{"formula": "3C-AlN", "xc": "GGA-PBEsol", "relative permittivity εr (electronic contribution, averaged over directions)": 4.606, "direction-averaged n(0)": 2.146, "birefringence Δn (ne − no)": 0.000, "expt.": "electronic permittivity = 4.2 (zinc blende); AlN (P63mc): refractive index = 2.1 (infrared)"}
{"formula": "rutile GeO2", "sg": "P42/mnm", "xc": "GGA-PBE", "remark": "doubtful", "relative permittivity εr (electronic contribution, averaged over directions)": 4.606, "direction-averaged n(0)": 2.146, "expt.": "electronic permittivity = 4.1 (in the basal plane), refractive index = 2.05 (tetragonal, rutile)"}
{"formula": "AgTaS3", "sg": "R3c", "xc": "GGA-PBEsol", "remark": "doubtful", "relative permittivity εr (electronic contribution, averaged over directions)": 18.21, "direction-averaged n(0)": 4.267}
{"formula": "CdHgBr2I2", "sg": "P-4m2", "case": "+3% biaxial strain in the (001) plane", "xc": "PBE+D3(BJ)", "remark": "doubtful", "relative permittivity εr (electronic contribution, averaged over directions)": 5.144}
{"formula": "cubic Cs4ZnCl6", "sg": "Im-3m", "xc": "LDA", "relative permittivity εr (electronic contribution, averaged over directions)": 2.478}
{"formula": "rhombohedral KNbO3", "xc": "GGA-PBEsol", "relative permittivity εr (electronic contribution, averaged over directions)": 5.179, "direction-averaged n(0)": 2.276, "birefringence Δn (ne − no)": -0.124, "expt.": "KNbO3 (Amm2): electronic permittivity = 4.69, refractive index = 2.3, size of the birefringence = 0.1478 (single crystal)"}
{"formula": "antifluorite K2Se", "xc": "GGA-PBE", "relative permittivity εr (electronic contribution, averaged over directions)": 3.304}
{"formula": "trigonal In2AlP2As", "sg": "P3m1", "case": "pressure: 0.5 GPa", "xc": "GGA-PBE", "remark": "doubtful", "relative permittivity εr (electronic contribution, averaged over directions)": 10.99, "direction-averaged n(0)": 3.315}
{"formula": "rock-salt MgO", "case": "(001)-plane biaxial strain: -0.8%", "xc": "GGA-PBEsol", "relative permittivity εr (electronic contribution, averaged over directions)": 3.259, "direction-averaged n(0)": 1.805, "birefringence Δn (ne − no)": 0.009, "expt.": "unstrained MgO (Fm-3m): refractive index = 1.736 (mean index); unstrained MgO (rocksalt, Fm-3m): electronic permittivity = 2.94"}
{"formula": "tetragonal InAlN2", "sg": "I-42d", "case": "(001)-plane biaxial strain: +1.2%", "xc": "GGA-PBEsol", "remark": "doubtful", "relative permittivity εr (electronic contribution, averaged over directions)": 6.243, "direction-averaged n(0)": 2.499}
{"formula": "B2 KBr", "xc": "GGA-PBEsol", "relative permittivity εr (electronic contribution, averaged over directions)": 2.978, "direction-averaged n(0)": 1.726, "birefringence Δn (ne − no)": 0.000, "expt.": "KBr (Fm-3m): electronic permittivity = 2.34 (square of refractive index), refractive index = 1.539 (at 1701.2 nm, 295.15 K)"}
{"formula": "marcasite FeS2", "sg": "Pnnm", "xc": "LDA", "remark": "doubtful", "relative permittivity εr (electronic contribution, averaged over directions)": 20.25, "direction-averaged n(0)": 4.500, "expt.": "FeS2 (Pa-3): electronic permittivity = 21.32 (infrared reflectivity oscillator fit), refractive index = 3.07"}